Computed values

Crystal, Space group, Case, experiment, Method, Volume [Å³ per atom]
MgCdZnS3, R3m, +1% uniaxial strain along [11-20], -, r²SCAN, 22.6
orthorhombic molybdenum, Fddd, -, Mo (Im-3m): volume = 15.57 Å³/atom (diffraction), r2SCAN+SOC, 15.9
tetragonal ordered Cs₀.₅Rb₀.₅CaAs₀.₅Sb₀.₅, P4mm, -, -, SevenNet-0+D3(BJ) (machine-learned potential), 37.9
NiAuCu2Sn8, I4/mmm, -, -, r²SCAN, 22.5
tetragonal Y-Rh-Cu-Ga compound YRh₄CuGa₂, P4/mmm, -, -, PET-OMAD-S (machine-learned potential), 14.4
trigonal Hf₆N₂O, P-31m, -, -, HSE06, 15.3
trigonal zirconium platinum selenide (ZrPt₂Se₆), P-3m1, pressurized to 8 GPa, -, GFN1-xTB (tight binding), 18.6
tetragonal Mg-Cu-Zn compound Mg₄CuZn, I422, -, -, HSE06, 19.1
tetragonal Hf-Al compound Hf₂Al, I4/mcm, -, -, MS-B86bl, 20.2
anatase hafnium oxide, -, pressurized to 6 GPa, HfO2 (P21/c) at ambient pressure: volume = 11.53 Å³/atom (diffraction), r²SCAN, 13.4
PtPdNi2Si2, P4mm, -, -, PET-OMat-S (machine-learned potential), 12.9
alpha-rhombohedral boron, -, pressurized to 5 GPa, B (R-3m) at ambient pressure: volume = 7.32 Å³/atom (diffraction), r²SCAN, 7.1